* face-centered cubic Co: PBE (remark: doubtful) average band velocity magnitude at EF 3.673 10⁵ m/s
* HfCdRb2Se4 (P-6m2, #187), ε_biax = +0.75% in the (0001) plane: rev-vdW-DF2 total energy per atom referenced to zero strain 0.743 meV per atom, average in-plane stress (tensile positive) 0.448 GPa
* FeTaSe4, sheet, +3.6% uniaxial strain along a shortest lattice vector, other dimensions held: PET-MAD-S 1.6 (machine-learned potential) lowest zone-centre optic mode frequency (negative when imaginary) 66.92 1/cm
* ordered Cd0.5Zn0.5As2 (F222, #22): PBE (remark: without LO-TO splitting) highest-frequency Γ mode without LO–TO splitting 245 1/cm
* FeZnCuF6 (P42nm, #102): PBE+U lattice parameter along the a axis 4.723 Å, c-axis lattice parameter 9.861 Å
* Ge9C (R3m, #160): GFN1-xTB (tight binding) lowest zone-centre optic mode frequency (negative when imaginary) 32.04 1/cm
* GeTiO4 (Cmmm, #65): PBE lattice parameter along the a axis 6.480 Å, unit cell dimension b 6.507 Å, c-axis lattice parameter 2.918 Å, density ρ 4.981 g/cm3, avg. NN distance rNN 1.929 Å
* Al4P3As (Amm2), +2% biaxial strain in the (001) plane: PBE lattice parameter along the a axis 4.011 Å, unit cell dimension b 8.022 Å, c-axis lattice parameter 10.90 Å, density ρ 2.611 g/cm3, avg. NN distance rNN 2.411 Å, min. Al–1NN distance 2.397 Å
* HfZrTiN3 (C2/m), +1% biaxial strain in the (001) plane: PBEsol volume 11.0 Å³/atom
* Bi2Sb2S3Te3 (R3m, #160), ε_biax = +2% in the (001) plane: HSE06 (remark: doubtful: the step to a band edge, which was taken from another method's bands, may not hold here) theoretical minimum direct band gap 0.478 eV
* GaIn2PAs2 (P-4m2, #115): PET-MAD-S 1.6+D3(BJ) (machine-learned potential) E_f -0.37 eV/atom
* Mg3Hg3Zn2Se8 (Cmm2), on the lattice of Cd3Hg3Zn2Se8: PBEsol VRH shear modulus G 17.70 GPa, Young's modulus (Voigt–Reuss–Hill average) 47.13 GPa, Poisson's ratio (Hill) 0.331, isotropic aggregate VP 3.550 km/s, vt (polycrystal) 1.784 km/s
* WS2 (P63/mmc, #194), uniaxially strained by +1.5% along [1-100], zero transverse strain: GLLB-SC (remark: doubtful) me* 0.56 m₀
* SnTiBa2O6 (Amm2, #38), uniaxially strained by +2.4% along [001], zero transverse strain: HSEsol theoretical band gap 3.54 eV
* collapsed tetragonal CaFe2As2 (I4/mmm): LAK (remark: doubtful: it includes the strain energy of another functional's geometry) E_f -0.08 eV/atom
* cubic TiSrO3 (Pm-3m, #221): PBE VRH shear modulus G 108.7 GPa, Young's modulus (Voigt–Reuss–Hill average) 268.7 GPa, elastic stiffness constant C11 312.8 GPa, elastic stiffness constant C12 97.77 GPa, elastic stiffness constant C44 109.5 GPa; vs lab value: shear modulus 117 GPa (perovskite, isotropic aggregate), Young's modulus 285 GPa, C11 318.1 GPa (cubic, single crystal), C12 103 GPa (cubic perovskite, 298 K), C44 121.5 GPa (cubic, single crystal, 298 K, adiabatic)